Within SCAN, YLaO₃ (space group P3m1, #156) (uniaxially strained by +0.75% along [0001]) is found to have an electron effective mass of 1.00 m_e.
In experiments on unstrained Cu2O (cuprite, Pn-3m), the electron mass is 0.98 m_e (cyclotron resonance). Within DFT (r2SCAN), cuprite (Cu₂O) (ε_biax = +1.2% in the (001) plane) is found to have an electron effective mass of 0.92 m_e.
Within DFT (PBEsol), ordered Mg₂Sn₀.₅Si₀.₅O₄ (space group F4̄3m, #216) is found to have an electron effective mass of 0.31 m_e.
HfSiC2 (space group R3m) was studied in WC (remark: doubtful), where its electron effective mass equals 0.45 m_e.
Within DFT (r2SCAN), tetragonal ZrSrO₃ (uniaxially strained by -3% along [110]) is found to have an electron effective mass of 0.72 m_e.
AgLi₅O₂S (space group P4/mmm, #123) (uniaxially strained by +0.75% along [100]) was studied in DFT (PBEsol) (remark: doubtful), where its electron effective mass equals 0.74 m_e.
Within DFT (PBE), ordered ZnS₀.₄Se₀.₆ (space group I4̄m2, #119) (ε_biax = +0.5% in the (100) plane) is found to have an electron effective mass of 0.12 m_e.
Within DFT (PBE), PbLi₈O₆ (space group R3̄, #148) (uniaxially strained by +0.8% along [0001]) is found to have an electron effective mass of 0.68 m_e.
Zn₂PI (space group P3m1, #156) was studied in r²SCAN+D3(BJ), where its electron effective mass equals 0.22 m_e.
Within DFT (PBEsol), Hf2GeSiO8 (space group I-4m2) is found to have an electron effective mass of 0.54 m_e.
Within DFT (PBEsol), Mg2Zn3S4Se (space group R3m) is found to have an electron effective mass of 0.18 m_e.
In the lab, Si3N4 (amorphous) shows an electron mass of 0.5 m_e (film, approximate value). Within DFT (PBE), α-Si₃N₄ (ε_biax = +0.8% in the (112̄0) plane) is found to have an electron effective mass of 0.67 m_e.
InBPSb (space group R3m, #160) was studied in optB88-vdW (remark: doubtful), where its electron effective mass equals 0.20 m_e.
Within DFT (PBEsol), In3GaAl2N6 (space group P3m1) (+2.4% biaxial strain in the (11-20) plane, other dimensions held) is found to have an electron effective mass of 0.08 m_e.
Within DFT (PBEsol), ordered In₀.₂₅Sc₀.₂₅Al₀.₅N (space group Pm, #6) is found to have an electron effective mass of 0.27 m_e.
Within DFT (r2SCAN), double perovskite YNaCs₂Cl₆ (under 0.5 GPa) is found to have an electron effective mass of 1.38 m_e.
B₄N₃P (space group Cm, #8) (under +2.4% shear between [010] and [100]) was studied in GFN1-xTB (tight binding) (remark: doubtful), where its electron effective mass equals 1.82 m_e.
Within DFT (r2SCAN), Ta3NbO10 (space group Pmm2) (+3% uniaxial strain along [001]) is found to have an electron effective mass of 0.62 m_e.
ZnCa₂F₆ (space group Immm, #71) was studied in DFT (PBEsol), where its electron effective mass equals 0.61 m_e.
In experiments on TiO2 (anatase, I41/amd) at ambient pressure, the electron mass is 1 m_e (smallest effective mass, slightly oxygen-deficient). TiO₂ (space group P4₂/nmc, #137) (under 8 GPa) was studied in BLYP, where its electron effective mass equals 0.74 m_e.
ordered Sn₀.₂₅Ge₀.₂₅Si₀.₅O₂ (space group Pm, #6) (+1.5% biaxial strain parallel to (001), zero out-of-plane strain) was studied in r²SCAN+D3(BJ)-ATM, where its electron effective mass equals 0.33 m_e.
Al₂GaSb₃ (space group P3m1, #156) was studied in WC (remark: doubtful: the gap is so narrow that the bands may be inverted), where its electron effective mass equals 0.03 m_e.
Na₂H₈AsPO₁₀ (space group Pm, #6) (under 9 GPa) was studied in DFT (PBEsol), where its electron effective mass equals 0.71 m_e.
h-BN (uniaxially strained by +0.8% along [11̄00]) was studied in DFT (r2SCAN), where its electron effective mass equals 0.54 m_e.
Within DFT (r2SCAN), AcI₃ (space group P6₃/m, #176) is found to have an electron effective mass of 0.72 m_e.
Within GLLB-SC, Li8HfO6 (space group R-3) (+2% biaxial strain in the (0001) plane) is found to have an electron effective mass of 0.67 m_e.
Within LAK, ordered Sn₀.₅Si₀.₅O₂ (space group Cc, #9) (uniaxially strained by -1.2% along [010]) is found to have an electron effective mass of 0.49 m_e.
Within PBEsol+D3, HgZn₂SeTe₂ (space group I4̄m2, #119) is found to have an electron effective mass of 0.04 m_e.
Within WC, Ba2GaVO6 (space group Pmm2) (remark: doubtful) is found to have an electron effective mass of 1.04 m_e.
Within PBE+D4, Sb₄S₂TeSeI₄ (space group Pm, #6) is found to have an electron effective mass of 0.31 m_e.
Within rev-vdW-DF2, SbBN₂ (space group P3̄m1, #164) (remark: doubtful) is found to have an electron effective mass of 0.58 m_e.
SrFe2HfO6 (space group R3) (+1% biaxial strain in the (0001) plane) was studied in optB88-vdW (remark: doubtful), where its electron effective mass equals 6.87 m_e.